DFT results

Cs2HgSe8Sn3 in P212121 was studied in revPBE (remark: it relaxed far from the starting structure), where its volume equals 44 Å³ per atom. As measured, it has a volume of 33.20 Å³/atom (293 K, diffraction).